Calculated properties

Within PW91, B2 RuHf is found to have a DOS near E_F (about ±0.2 eV) of 0.234 states/eV per atom and an average Fermi velocity of 7.239 10⁵ m/s.
MoRh3 [Pm-3m] was studied in PBEsol, where its DOS near E_F (about ±0.2 eV) equals 0.929 states/eV per atom, its average Fermi velocity equals 3.923 10⁵ m/s, its Hill-averaged shear modulus G_H equals 169.5 GPa, its polycrystalline Young's modulus (Hill) equals 428.6 GPa, its single-crystal elastic constant C11 equals 477.5 GPa and its single-crystal elastic constant C12 equals 216.1 GPa.
Within r2SCAN+rVV10, V₂OTeI₂ [P4mm] (pressurized to 8 GPa) is found to have a DOS near E_F (about ±0.2 eV) of 0.575 states/eV per atom.
Mn3CoNi4 [Cmmm] was studied in PBE (remark: doubtful), where its DOS near E_F (about ±0.2 eV) equals 0.866 states/eV per atom and its electron spin polarization in an energy window around E_F equals -33.75 %.
Within PBEsol, Pb₂Ni₃Se₂ shandite (under biaxial strain of +1.5% in the (101̄0) plane, other dimensions fixed) is found to have a DOS near E_F (about ±0.2 eV) of 0.545 states/eV per atom, an energy difference ΔE with respect to the unstrained lattice of 3.568 meV atom⁻¹ and an average in-plane stress (tensile positive) of 2.148 GPa.
WZrK₂O₆ [P4/mmm] ([110], [001] shear strain component = +4.5%) was studied in PBE, where its DOS near E_F (about ±0.2 eV) equals 0.092 states/eV per atom.
ZrNbSr₂O₆ [P4/mmm] was studied in PBE, where its DOS near E_F (about ±0.2 eV) equals 0.245 states/eV per atom.
Within PBEsol, L21 InAu₂Lu ((001)-plane biaxial strain: +1.5%) is found to have a DOS near E_F (about ±0.2 eV) of 0.403 states/eV per atom and an average Fermi velocity of 8.869 10⁵ m/s.
Within LDA, α-WB [I41/amd] (-1% biaxial strain in the (001) plane) is found to have a DOS near E_F (about ±0.2 eV) of 0.299 states/eV per atom, an energy difference ΔE with respect to the unstrained lattice of 4.183 meV atom⁻¹ and an average in-plane stress (tensile positive) of -6.662 GPa.
Ti2WAl5 [Pmm2] (-1% biaxial strain in the (001) plane) was studied in PBEsol, where its DOS near E_F (about ±0.2 eV) equals 0.589 states/eV per atom, its energy difference ΔE with respect to the unstrained lattice equals 1.884 meV atom⁻¹ and its average in-plane stress (tensile positive) equals -1.907 GPa.
Within PBE+D4, In [I4/mmm] (pressurized to 8 GPa) is found to have a DOS near E_F (about ±0.2 eV) of 0.415 states/eV per atom, an average Fermi velocity of 15.96 10⁵ m/s, an orientationally averaged unscreened plasma frequency of 11.61 eV, a Drude ħω_p (ab-plane component) of 11.54 eV, a free-carrier plasma energy in the c direction of 11.76 eV and a ⟨ρλ⟩ (orientational average) of 6.227 10⁻¹⁶ Ω m². Experimentally, In (I4/mmm) at ambient pressure has a plasma energy of 10.9 eV (unrestricted Drude plus two-Lorentz fit).
Within LDA, PdHfTe₄ [P2/m] is found to have a DOS near E_F (about ±0.2 eV) of 0.505 states/eV per atom.
Ni₄GeSi₃ [Pm] was studied in PBE, where its DOS near E_F (about ±0.2 eV) equals 0.271 states/eV per atom.
Within r²SCAN, Pt2Si [P-62m] (+3.6% uniaxial strain along [0001], other dimensions held) is found to have a DOS near E_F (about ±0.2 eV) of 0.209 states/eV per atom and a longitudinal stress in uniaxial tension (+) or compression (−) of 7.993 GPa.
Within r²SCAN, Hg₂Pt [P4/mmm] (under uniaxial strain of +3% in the [110] direction, other dimensions fixed) is found to have a DOS near E_F (about ±0.2 eV) of 0.319 states/eV per atom, an average Fermi velocity of 9.706 10⁵ m/s and a longitudinal stress in uniaxial tension (+) or compression (−) of 2.799 GPa.
Within r2SCAN+D4, CsNO [Amm2] is found to have a DOS near E_F (about ±0.2 eV) of 1.384 states/eV per atom and an average Fermi velocity of 1.774 10⁵ m/s.
NbTaC₂ [R3̄m] was studied in LDA, where its DOS near E_F (about ±0.2 eV) equals 0.332 states/eV per atom and its average Fermi velocity equals 7.693 10⁵ m/s.
SnWSe4 [P2/m] was studied in r²SCAN, where its DOS near E_F (about ±0.2 eV) equals 0.330 states/eV per atom.
Mg₂Co₃Fe₃C₂ [P4mm] (at the lattice parameters of Fe₃Co₃Zn₂C₂) was studied in r²SCAN, where its DOS near E_F (about ±0.2 eV) equals 0.724 states/eV per atom, its electron spin polarization in an energy window around E_F equals 16.55 % and its maximum site-projected spin moment equals 1.904 μB.
Nb6AlP [Pm-3] was studied in LDA, where its DOS near E_F (about ±0.2 eV) equals 1.094 states/eV per atom.
V₆SiAs [Pm3̄] was studied in revPBE, where its DOS near E_F (about ±0.2 eV) equals 1.050 states/eV per atom.
SnSi₂ [Imma] ([100], [001] shear strain component = +4.5%) was studied in r²SCAN, where its DOS near E_F (about ±0.2 eV) equals 0.109 states/eV per atom.
AlLu₂As₃ [P6̄m2] was studied in PBE, where its DOS near E_F (about ±0.2 eV) equals 0.179 states/eV per atom.
Within TPSS, PdFe₃N [Pm3̄m] ((001)-plane biaxial strain: +3%) is found to have a DOS near E_F (about ±0.2 eV) of 0.764 states/eV per atom, an electron spin polarization in an energy window around E_F of -68.08 % and a maximum site-projected spin moment of 2.709 μB.
Ir₃Fe₃AsP₂ [Pm] was studied in PBE, where its DOS near E_F (about ±0.2 eV) equals 0.455 states/eV per atom, its electron spin polarization in an energy window around E_F equals -66.29 % and its maximum site-projected spin moment equals 2.471 μB.
WCrN₂ [Pmm2] ([010], [001] shear strain component = +4.5%) was studied in PBE (remark: doubtful), where its DOS near E_F (about ±0.2 eV) equals 0.651 states/eV per atom, its average Fermi velocity equals 3.210 10⁵ m/s, its energy difference ΔE with respect to the unstrained lattice equals 13.40 meV atom⁻¹ and its shearing stress equals 10.23 GPa.
InAu₃ [Pmmn] was studied in r²SCAN, where its DOS near E_F (about ±0.2 eV) equals 0.292 states/eV per atom.
Within SCAN, Ti3Nb2C2N3 [R3m] is found to have a DOS near E_F (about ±0.2 eV) of 0.414 states/eV per atom.
Within PW91, TaFeCaSrO₆ [F4̄3m] is found to have a DOS near E_F (about ±0.2 eV) of 0.234 states/eV per atom, an electron spin polarization in an energy window around E_F of 6.13 % and a maximum site-projected spin moment of 3.803 μB.
Within r²SCAN, YSbTe4 [P-6m2] is found to have a DOS near E_F (about ±0.2 eV) of 0.510 states/eV per atom.
Within LDA, Zr2Mo3C3Sn2 [P3m1] (at 12 GPa) is found to have a DOS near E_F (about ±0.2 eV) of 0.617 states/eV per atom.
Within PBE, NiTi₃Si₄ [Pm] (under uniaxial strain of +1.5% in the [001] direction, other dimensions fixed) is found to have a DOS near E_F (about ±0.2 eV) of 0.593 states/eV per atom, an energy difference ΔE with respect to the unstrained lattice of 1.426 meV atom⁻¹ and a longitudinal stress in uniaxial tension (+) or compression (−) of 2.244 GPa.